First-principles data

Formula & Symmetry & Case & Functional & Remark & Result & expt. \\
\hline
A-type lanthana (0001) & - & 6.0 Å film & DFT (PBE) & - & theoretical VBM–CBM gap 3.76 eV & bulk La2O3 (P-3m1): band gap 6.0 eV (indirect, approximate) \\
MoPt2-type VNi$_{2}$ (100) & - & 6.2 Å film & DFT (PBEsol) & - & E$_{vac}$ − E$_{F}$ 4.50 eV & - \\
ordered Mg$_{0.5}$Hg$_{0.5}$I$_{2}$ & P2$_{1}$/m, no. 11 & - & DFT-LDA & - & theoretical VBM–CBM gap 1.42 eV & - \\
Ca$_{3}$BN$_{3}$ & P4/mmm, no. 123 & - & DFT (PBEsol) & - & cell parameter a 3.521 Å; lattice parameter c 8.063 Å & a = 3.549, c = 8.214 Å (diffraction) \\
tetradymite-type Sb2SeTe2 & R-3m & under +2% of biaxial strain in the (0001) plane & HSE06@PBE & - & theoretical HOMO-LUMO energy gap ΔE$_{HL}$ 0.112 eV & - \\
Au-Ag compound AuAg & P$\bar{6}$m2, no. 187 & (11$\bar{2}$0)-oriented surface, 8.8 Å film & DFT (PBE) & - & average nearest-neighbor distance 2.828 Å; distance between the top and bottom atomic planes of the slab 7.235 Å; shortest interatomic distance 2.768 Å & - \\
ordered Mg$_{0.5}$Zn$_{0.5}$O & P3m1, no. 156 & Br$_\text{O}$ defect (next to 3 Mg and 1 Zn), 1 in 16 & DFT (PBE) & - & cell parameter a 3.353 Å; lattice parameter c 10.73 Å; average bond length at the dopant site (4 nearest neighbors) 2.473 Å; per-atom volume change ΔV/V$_{0}$ 6.270 % & - \\
Mn-Co-Al compound MnCoAl$_{2}$ & P4/mmm, no. 123 & - & r2SCAN meta-GGA & doubtful & net spin moment 0.46 μB/atom & - \\
B3 titanium monocarbide (110) & - & 5.0 Å film & LAK & doubtful: so small a gap may close between the k-points & theoretical VBM–CBM gap 0.07 eV & - \\
zircon gadolinium vanadate & - & - & HSE06 hybrid DFT & - & net spin moment 1.17 μB/atom & - \\
WSeTe & R3m, no. 160 & two-dimensional structure, 1 layer & PBE+rVV10L & - & theoretical min. direct gap 1.475 eV & - \\
ordered Cd$_{0.5}$Zn$_{0.5}$Se (11$\bar{2}$0) & P3m1, no. 156 & 8.3 Å film & HSE06@PBE & - & theoretical min. direct gap 2.657 eV & bulk Cd0.5Zn0.5Se (alloy, F-43m): band gap 2.1 eV (experimental value quoted from Adachi's 2009 compilation) \\
Bi2O2Se & I4/mmm & (101) surface, 7.4 Å film & DFT (PBEsol) & - & γ$_{surf}$ 0.48 J/m^2 & - \\
delta-hafnium mononitride (001) & - & 9.0 Å film & DFT (PBEsol) & - & average nearest-neighbor distance 2.175 Å; distance between the top and bottom atomic planes of the slab 6.825 Å; shortest interatomic distance 2.103 Å & - \\
LiNiSSe & P3m1 & - & PET-OMat-S (machine-learned potential) & - & volume per atom 15.6 Å^3/atom & - \\
In$_{3}$Ga$_{3}$As$_{5}$P & Cm, no. 8 & - & DFT (PBEsol) & - & energy relative to the composition-weighted average of InGaAs$_{2}$ and InGaP$_{2}$ in their R3m forms 9.404 meV atom⁻¹ & - \\